Simulation summary

Sr2TiNbO6 (P4/mmm, No. 123), -1.6% equibiaxial strain in (110)
functional: DFT (PBEsol)
strain perpendicular to the (110) plane: 0.930 %

SiGe (P3m1), +3.6% biaxial strain in the (0001) plane, other dimensions held
functional: DFT (LDA)
strain energy per atom: 32.66 meV per atom
direction-averaged in-plane stress σip (positive for tension): 6.579 GPa

NbAs (I41md), +2.4% uniaxial strain along [001]
functional: SevenNet-l3i5 (machine-learned potential)
strain energy per atom: 3.538 meV per atom
σ (uniaxial, tension positive): 2.615 GPa

FeNiB2 (Pmn2_1, No. 31)
functional: DFT (PBE)
near-Fermi-level density of states (DOS, window half-width ≈ 0.4 eV): 0.416 states/eV per atom

PbSe (lead selenide), 2D slab
functional: DFT (PBEsol)
conduction band minimum below the vacuum level: 3.3 eV

BaAlBO3F2 (P-62c, No. 190), -0.5% equibiaxial strain in (0001)
functional: DFT (PBEsol)
electron effective mass: 0.45 mₑ

AuAg9In2 (Cmmm)
functional: PET-MAD-S 1.6 (machine-learned potential)
G_VRH: 24.85 GPa
aggregate Young's modulus Y (VRH): 67.64 GPa
isotropic Poisson ratio (VRH): 0.361
polycrystalline longitudinal sound velocity: 3.267 km s⁻¹
isotropic aggregate VS: 1.524 km s⁻¹
ΘD (elastic): 194.7 K

baddeleyite (zirconia)
functional: SevenNet-l3i5 (machine-learned potential)
K0: 174 GPa
measured: bulk modulus = 187 GPa (single crystal, average of single-crystal elastic constants from Brillouin scattering)

Pt7Cu (Fm-3m, No. 225)
functional: DFT (PBE)
mean atomic volume: 15 Å³/atom
measured: volume = 14.77 Å³/atom (diffraction)

TaNbO5 (Pmc21), +3% biaxial strain in the (010) plane
functional: DFT (r2SCAN)
maximum first-shell bond length around oxygen: 1.937 angstrom

PtNi2 (I4/mmm, No. 139)
functional: DFT (PBE)
near-Fermi-level density of states (DOS, window half-width ≈ 0.2 eV): 1.562 states/eV per atom
average electron speed at the Fermi level: 2.862 10⁵ m/s
electron spin polarization in an energy window around EF: -70.81 %
maximum site-projected spin moment: 0.747 Bohr magnetons

La2Ag4TlCd (P4/mmm, No. 123)
functional: DFT (PBEsol)
heat of formation: -0.3 eV/atom

zinc-blende gallium antimonide (F-43m, No. 216), +2% uniaxial deformation along [110]
functional: DFT (PBE)
remark: without LO-TO splitting
highest optical phonon frequency at Γ: 209 cm⁻¹
measured: GaSb (F-43m): highest zone-centre phonon = 226 cm⁻¹ (by Raman scattering, on a bulk sample)

Y2InN3 (C2/m, No. 12)
functional: PET-OMat-S (machine-learned potential)
G_VRH: 80.41 GPa
aggregate Young's modulus Y (VRH): 203.8 GPa
highest zone-center phonon frequency of the computed cell: 539.9 cm⁻¹
relative energy vs. Immm ordering: -4.093 meV per atom
isotropic Poisson ratio (VRH): 0.268
polycrystalline longitudinal sound velocity: 6.235 km s⁻¹

GeGaSbTe4 (R3m)
functional: rev-vdW-DF2
heat of formation: -0.1 eV/atom

HfSn2SiO8 (Pmmm, No. 47), +1% equibiaxial strain in (001)
functional: SevenNet-0 (machine-learned potential)
strain energy per atom: 3.883 meV per atom
direction-averaged in-plane stress σip (positive for tension): 5.299 GPa

PbGe2Te2Se (P1, No. 1)
functional: PET-OMat-S (machine-learned potential)
K0: 30 GPa

W3MoO12 (P4/mmm), +2.4% biaxial strain in the (110) plane
functional: DFT (PBEsol)
mean atomic volume: 14 Å³/atom

Pt6TiSi2 (P-6), at 9 GPa
functional: DFT (PBEsol)
mean atomic volume: 14 Å³/atom

CSi7 (R3, No. 146), -1% uniaxial deformation along [11-20]
functional: DFT (PBEsol)
mean atomic volume: 15 Å³/atom

chalcopyrite copper gallium diselenide (I-42d, No. 122), under an applied pressure of 4 GPa
functional: DFT (PBEsol)
mean atomic volume: 20 Å³/atom
measured: CuGaSe2 (I-42d) at ambient pressure: volume = 21.76 Å³/atom (293 K, diffraction)

Ti2O3 (titanium(III) oxide) (R-3c, No. 167), in the unit cell of V2O3
functional: r²SCAN+rVV10
calculated bandgap energy: 0.0 eV
measured: unstrained Ti2O3 (corundum, R-3c): band gap = 0.2 eV (optical conductivity)

BaGd (Pm-3m, No. 221), +2% equibiaxial strain in (001)
functional: DFT (PBE)
average electron speed at the Fermi level: 1.972 10⁵ m/s
maximum site-projected spin moment: 7.133 Bohr magnetons

Cu2ScGaO4 (P-3m1, No. 164)
functional: AM05
K0: 150 GPa

ottemannite Sn2S3 (Pnma), +3% biaxial strain in the (010) plane, other dimensions held
functional: DFT (r2SCAN)
orientationally averaged effective hole mass (harmonic average): 0.869 mₑ

Hf2ZrTiSe8 (P-3m1, No. 164), (0001) biaxial strain, ε∥ = +2.4%, ε⊥ = 0
functional: rev-vdW-DF2
strain energy per atom: 10.59 meV per atom
direction-averaged in-plane stress σip (positive for tension): 2.921 GPa

ordered Sn0.25Ge0.75 (P3m1, No. 156)
functional: GFN1-xTB (tight binding)
frequency of the lowest Γ-point optical mode (negative values denote imaginary frequencies): 27.66 cm⁻¹

VSe2 (vanadium diselenide), 2D slab, both in-plane lattice constants changed by +1%
functional: DFT (PBE)
remark: without LO-TO splitting
highest optical phonon frequency at Γ: 333 cm⁻¹

AlInO3 (P6_3/mmc, No. 194)
functional: DFT (PBEsol)
calculated Eg (direct): 2.595 eV

TaMo (Pm-3m, No. 221)
functional: optB88-vdW
mean atomic volume: 17 Å³/atom

ordered Cd0.75Zn0.25Se (Cm, No. 8)
functional: Stillinger-Weber (force field)
K0: 57 GPa

GaTe (gallium telluride) (F-43m, No. 216)
functional: DFT (LDA)
heat of formation: 0.0 eV/atom
measured: GaTe (C2/m): formation enthalpy = -78.8 kJ/mol (298 K, calorimetry)